DFT results

When RbLaS2 (R3m, No. 160) (at the lattice parameters of CsLaS2) is calculated with rSCAN, the calculated VBM–CBM gap is 3.1 eV. When RbLaS2 (R-3m) is measured, the band gap is 3.84 eV (doped, band edge in photoluminescence excitation).
We ran r²SCAN on Ba6Na2CdIn3 (Immm, No. 71) and found that its density of states N(E) averaged over approximately EF ± 0.4 eV is 0.846 states/eV per atom.
We ran WC on CaZn2H3O3F3 (Cm) (remark: doubtful: it includes the strain energy of another functional's geometry) and found that its formation energy per atom is -2.0 eV per atom.
We ran WC on NaSc2BiO6 (R3, No. 146) and found that its average electron effective mass is 0.66 m_e.
When Mg3ZnSi4As8 (P1, No. 1) is calculated with GGA-PBEsol, the formation energy per atom is -0.2 eV per atom.
We ran LAK on AuAl (P-6m2, No. 187) and found that its density of states N(E) averaged over approximately EF ± 0.2 eV is 0.284 states/eV per atom and its average Fermi velocity is 11.53 10⁵ m/s.
When Ca3SnTe4 (Pm-3m, No. 221) is calculated with GGA-PBEsol, the mean atomic volume is 31 Å³ per atom.
We ran r²SCAN on KTlTeSe4 (Cm, No. 8) and found that its average electron effective mass is 0.30 m_e.
When CdHg2Zn2S5 (I-4m2, No. 119) is calculated with LAK (remark: doubtful: it includes the strain energy of another functional's geometry), the formation energy per atom is -0.6 eV per atom.
We ran DFT-LDA on Sr2CuPdCl8 (Fmmm, No. 69) (remark: not the ground state) and found that its magnetic moment is 0.0 μB per atom.
We ran vdW-DF3-opt2 on PdAl (Pm-3m) (on the lattice of PdCu) and found that its density of states N(E) averaged over approximately EF ± 0.2 eV is 0.300 states/eV per atom and its average Fermi velocity is 10.18 10⁵ m/s.
We ran PBEsol on HSE06 bands + SOC on half-Heusler LiCaP and found that its electron mobility (directional average, 300 K) is 47.07 cm² V⁻¹ s⁻¹.
We ran PET-OMat-S (machine-learned potential) on MgZn4SeTe4 (Imm2, No. 44) and found that its formation energy per atom is -0.6 eV per atom.
When Li2NaInCl6 (R3, No. 146) is calculated with GGA-PBEsol, the second-order elastic constant C33 is 44.61 GPa, the second-order elastic constant C44 is 11.60 GPa, the Voigt-Reuss-Hill Poisson ratio ν_VRH is 0.304, the polycrystalline longitudinal elastic wave velocity vl is 3.900 km/s, the polycrystalline shear wave velocity is 2.070 km/s and the Debye temperature from elastic wave velocities is 247.0 K.
When Sc2S (P-3m1) is calculated with r²SCAN, the formation energy per atom is -1.4 eV per atom.
When Ca3Hg2P4 (C2/m) (on the lattice of Ca3Zn2P4) is calculated with MS-PBEl, the density of states N(E) averaged over approximately EF ± 0.2 eV is 0.068 states/eV per atom.
When W3Mo3Al2 (R32) is calculated with PBEsol+DMFT (remark: doubtful: differences from other cells or methods may come from unequal k-meshes, smearings or other settings), the mass enhancement m*/m is 1.052.
We ran optB88-vdW on TiV2Mn3 (P4/mmm, No. 123) (at the lattice parameters of TiNb2Mn3) (remark: doubtful) and found that its magnetic moment is 0.1 μB per atom.
When AgHg2TlTe4 (I-42m, No. 121) is calculated with GGA-PBEsol, the mean atomic volume is 34 Å³ per atom.
When BiPO4 (Cmcm, No. 63) is calculated with QSGW, the calculated VBM–CBM gap is 6.5 eV. Measurements on BiPO4 (P21/c) find an optical gap of 3.8 eV (from a Tauc plot for an indirect gap, at an unstated temperature, by diffuse reflectance, on a powder).
We ran GGA-PBEsol on In5Al3Sb8 (Cm, No. 8) and found that its G_VRH is 23.60 GPa, its polycrystalline Young's modulus (Hill) is 60.53 GPa, its Voigt-Reuss-Hill Poisson ratio ν_VRH is 0.283, its empirical-model Hv is 3.563 GPa and its polycrystalline longitudinal elastic wave velocity vl is 3.865 km/s.
When Ti2VC2 (R-3m, No. 166) is calculated with r2SCAN+D3(BJ), the mean atomic volume is 11 Å³ per atom.
When AgMg2InO4 (I-42m, No. 121) is calculated with HISS, the calculated direct band gap is 2.931 eV.
When L12 FePd3 (biaxially strained by +3% in the (110) plane) is calculated with r²SCAN, the density of states N(E) averaged over approximately EF ± 0.2 eV is 0.587 states/eV per atom, the average Fermi velocity is 3.942 10⁵ m/s, the degree of spin polarisation around EF is -45.40 %, the maximum local spin moment is 3.611 μB, the elastic strain energy is 24.67 meV per atom and the mean in-plane normal stress in the tension-positive convention is 8.789 GPa. Measurements on unstrained FePd3 (Pm-3m) find an ordered moment of 2.86 μB (for Fe, ordered alloy, neutron diffraction).